compound	symmetry	system	expt.	theory	remark	result
rutile ZnF2	-	-	highest zone-centre phonon = 522 cm⁻¹ (polarized Raman scattering at room temperature)	MACE-MPA-0 (machine-learned potential)	without LO-TO splitting	maximum zone-center phonon frequency (no LO-TO splitting) 475 1/cm
KMgSb	P4/nmm	-1.5% biaxial strain in the (110) plane	unstrained KMgSb (P4/nmm): volume = 31.65 Å³/atom (diffraction)	PBE	-	volume per atom 32.2 Å^3/atom
NiAs-type AlAs	#194	-	AlAs (F-43m): volume = 22.67 Å³/atom (diffraction)	LDA	-	volume per atom 17.7 Å^3/atom
Al4P2AsSb	Pmm2	at 4 GPa	-	GFN1-xTB (tight binding)	-	volume per atom 21.1 Å^3/atom
GaAlAs2	P3m1	on the lattice of GaAlP2	-	r²SCAN	-	me* 0.33 m0
wurtzite LiF	#186	biaxially strained by +2% in the (0001) plane	unstrained LiF (Fm-3m): density = 2.64 g/cm³ (single crystal, 295.4 K)	PBEsol	-	unit-cell edge length a 3.159 Å; unit cell dimension c 4.637 Å; theoretical density 2.149 g/cc; average nearest-neighbor distance ⟨dNN⟩ 1.875 Å; shortest Li–X distance (X in the first shell) 1.875 Å; longest Li bond length in the first coordination shell 1.886 Å
orthorhombic Sr2HfTiO6	#25	-	-	LAK	-	me* 1.84 m0
trigonal AgSbSe2	#156	at 4 gigapascals	-	r²SCAN	-	volume per atom 27.7 Å^3/atom
orthorhombic Sn2GeSiSe8	#47	-	-	PBE+D3(BJ)	doubtful: it includes the strain energy of another functional's geometry	heat of formation -0.01 eV per atom
tetragonal TaTiCo6	#123	-	-	PBE	-	electronic DOS in a window of about ±0.2 eV centered on the Fermi energy 1.119 states/eV per atom; spin polarization near the Fermi level -60.51 %; maximum local spin moment 1.099 Bohr magnetons
Sc5In2N7	I4/mmm	-1% biaxial strain in the (110) plane	-	PBE	-	unit-cell edge length a 3.224 Å; unit cell dimension c 31.91 Å; theoretical density 5.533 g/cc; average nearest-neighbor distance ⟨dNN⟩ 2.234 Å; shortest In–X distance (X in the first shell) 2.260 Å; longest In bond length in the first coordination shell 2.346 Å
trigonal Al6N5P	#156	-	-	r²SCAN	-	heat of formation -1.29 eV per atom